First-principles data

Compound  Space group  System  Theory  Bulk modulus [GPa]  lab value
zinc-blende ZnSe  F-43m  -  DFT-PBE  57  bulk modulus 62.4 GPa
ordered In0.5Ga0.5AlO3  R3  -  DFT-PBE  195  -
LiScS2  R-3m  -  PET-OMat-S (machine-learned potential)  54  -
ScYN2  P3m1  -  SevenNet-0 (machine-learned potential)  125  -
IrCuAl2  P4/mmm  -  MACE-MPA-0 (machine-learned potential)  179  -
RuNiSi2  P2_1  -  DFT-PBEsol  232  -
WC-type MoN  P-6m2  -  DFT-PBE  348  MoN (hexagonal delta, P63mc): bulk modulus 335 GPa (powder, synchrotron XRD in diamond-anvil cell)
MgCd2ZnTe4  Pm  -  DFT-PBEsol  42  -
TiGe  F-43m  lattice fixed to that of PbGe  DFT-PBEsol  15  -
ordered W0.5Mo0.5Te2  P-6m2  -  PBE+D3(BJ)  48  -
MgZrHg6  P-6m2  -  PET-OMat-S (machine-learned potential)  59  -
ordered Sc0.5In0.5N  R-3m  -  DFT-PBE  179  -